DFT results

WMoSe4 (P-3m1), Sb substituting for W, 1 in 6; PBE+D3(BJ); a-axis lattice constant 3.326 Å; lattice parameter c 25.36 Å; average distance from the dopant site to its 6 nearest neighbors 2.720 Å; relative change in mean atomic volume 2.425 %
Cr₂BaAs₂ (I4/mmm, #139); DFT-PBE; a-axis lattice constant 3.967 Å; lattice parameter c 13.73 Å [measured: a = 3.963, c = 13.6 Å (tetragonal ThCr2Si2 type, literature experimental lattice parameter)]
AgO₄I (I4̄2m, #121); r2SCAN+D3(BJ); a-axis lattice constant 5.183 Å
Ag₃Mg (I4/mmm, #139); DFT-PBEsol; a-axis lattice constant 4.068 Å; lattice parameter c 8.196 Å; D_calc 8.521 g/cm^3; nearest-neighbor distance averaged over all atoms 2.876 Å; shortest interatomic contact 2.876 Å
In₄BaSi₃ (P4/mmm, #123), Ge dopant on a Si site (8-fold site), dopant: Ge, 8.33%; DFT-PBE; a-axis lattice constant 4.766 Å; lattice parameter c 9.344 Å; average distance from the dopant site to its 8 nearest neighbors 2.981 Å; relative change in mean atomic volume 0.524 %
ZnSr₂N₂ (I4/mmm, #139); DFT-PBEsol; a-axis lattice constant 3.816 Å; lattice parameter c 12.69 Å [measured: a = 3.857, c = 12.935 Å (diffraction)]
WHfO₅ (Pm, #6), Cl dopant on an O site (site 5 of 5), on 1 of 20 sublattice sites; DFT-r2SCAN; a-axis lattice constant 3.845 Å; cell length b 3.771 Å; lattice parameter c 6.878 Å; mean distance between the dopant and the closest atom 2.541 Å
Nowotny–Juza lithium zinc arsenide; DFT-PBE; a-axis lattice constant 5.974 Å; D_calc 4.588 g/cm^3; nearest-neighbor distance averaged over all atoms 2.587 Å; Zn–neighbour distance averaged over the 4 closest atoms 2.587 Å [measured: a = 5.94 Å (C1), density = 4.58 g/cm³ (zincblende)]
Cu₂SrSb₂ (P4/nmm, #129); DFT-r2SCAN; a-axis lattice constant 4.566 Å; lattice parameter c 10.76 Å [measured: a = 4.516, c = 10.901 Å (CaBe2Ge2-type tetragonal, 300 K, powder XRD)]
NiCoO₂ (R3̄m, #166), Sb dopant on a Ni site, on 1 of 7 sublattice sites; DFT-PBE; a-axis lattice constant 2.970 Å; lattice parameter c 15.30 Å; average distance from the dopant site to its 6 nearest neighbors 2.263 Å; relative change in mean atomic volume 5.102 %
Zr₂HfN₃ (P3̄m1, #164), Ti dopant on a Hf site, on 1 of 4 sublattice sites; DFT-PBE; a-axis lattice constant 3.222 Å; lattice parameter c 7.899 Å; average distance from the dopant site to its 6 nearest neighbors 2.238 Å; relative change in mean atomic volume -1.243 %
NaCl-type yttrium antimonide, Si dopant on a Sb site, on 1 of 16 sublattice sites; DFT-PBEsol; a-axis lattice constant 6.098 Å; average distance from the dopant site to its 6 nearest neighbors 2.940 Å; relative change in mean atomic volume -1.074 %